Crystal  Symmetry  System  Method  Atomic volume [A^3/atom]  experiment
orthorhombic PbZnNa$_2$O$_4$  C222$_1$  -  PBEsol  15.7  -
rhombohedral Ta$_3$ZrC$_4$  R$\bar{3}$m  -  PBE  11.6  -
trigonal ZnHgSSe  P3m1  +1.6% biaxial strain in the (0001) plane  LDA  23.6  -
rhombohedral FeNi$_3$  R$\bar{3}$m  -0.5% biaxial strain in the (11-20) plane  EAM (force field)  10.7  unstrained FeNi3 (Pm-3m): volume = 11.14 Å³/atom (diffraction)
K2PbSnBr6  P4/m  at 4 GPa  LDA  30.8  -
monoclinic NbTaSe$_5$  P2/m  -  PBEsol  27.5  -
rhombohedral HgPbTe$_2$  R$\bar{3}$m  at 2 GPa  r2SCAN  30.2  -
Zn2Ge  Fm-3m  -  PET-OMat-S (machine-learned potential)  18.5  -
rock-salt BaSe  Fm$\bar{3}$m  at 0.5 GPa  PET-OMat-S+D3(BJ) (machine-learned potential)  35.6  BaSe (Fm-3m) at ambient pressure: volume = 35.94 Å³/atom (diffraction)
orthorhombic BiSbSe$_4$  Cmmm  -  PBEsol  29.8  -
orthorhombic Ti$_2$NbHfSi$_4$  Pmmm  at 2.5 GPa  PBEsol  14.9  -
L11 PtCu  R-3m  -  CHGNet 0.3.0 (machine-learned potential)  14.0  -